DFT results

compound; symmetry; system; theory; remark; calculated electronic band gap [eV]; measured
Zn3Al2S5Se; R3; -; RS-DDH; -; 3.76; -
Ti2CuIn; P4/mmm; on the lattice of Ti2PdIn; HISS; -; 0.00; -
B20 CoSi; P213; -; HSE12s; -; 0.00; -
RhNiCu; P3m1; -; PBEsol+DMFT; -; 0.00; -
RbBaSrTlI6; R3; -; RS-DDH; -; 5.82; -
ordered Ga0.5Al0.5Sb; R3m; -; r2SCAN+rVV10+SOC; -; 0.68; -
ordered Cd0.5Hg0.5Se0.5Te0.5; P-6m2; -; v2-sregTM; -; 0.27; -
Ga5N2As3; R3m; -; BEEF-vdW; -; 0.00; -
zinc-blende GaN; F-43m; +3% uniaxial strain along [111]; DFT-PBEsol; -; 1.48; unstrained GaN (cubic, F-43m): band gap = 3.3 eV
SrMg3S4; P4/mmm; -; DFT-HSE06; -; 3.20; -
Ge3Sn11; R3m; -; DFT-r2SCAN; -; 0.00; -
InBPSb; P21/m; -; DFT-r2SCAN; doubtful: it relaxed to a cell whose proportions differ from the given one's by over 8%; 0.00; -
Ir10NiPt; I4/mmm; -; DFT-r2SCAN; -; 0.00; -
Li2NaInCl6; R3; -0.8% biaxial strain in the (10-10) plane; evGW@r2SCAN; -; 7.34; -
La3YIn4O12; Pm; -; DD-r2SCANH; -; 5.23; -
AuCOBr; Pmmn; -; DFT (LDA); doubtful: it relaxed to a cell whose proportions differ from the given one's by over 8%; 2.10; -
cassiterite (SnO2); -; +1.5% shear strain between [001] and [110]; HSEsol; -; 2.67; unstrained SnO2 (P42/mnm): band gap = 3.6 eV (300 K, optical)
1T-TiSe2; -; +3.6% uniaxial strain along [11-20], other dimensions held; PBEsol+DMFT; -; 0.00; unstrained TiSe2 (P-3m1): band gap = 0.07 eV
Cs2Ag2ZnHgSe4; C222; -; DFT-r2SCAN; -; 0.66; -
Cd2Hg2ZnSe5; Cm; on the lattice of Cd2Hg2ZnS5; DFT-PBEsol; doubtful: the gap is so narrow that the bands may be crossed or inverted; 0.14; -
CoNiAg; Imm2; on the lattice of CoNiCu; PBEsol+DMFT; -; 0.00; -
MnFeCo2Ni6; Pm; -; r2SCAN+rVV10; -; 0.00; -
β-W; -; -; DFT-PBEsol; -; 0.00; band gap = 0 eV (β, a metal, no gap)
BaZnAsH; P3m1; -; DFT-r2SCAN; -; 1.42; -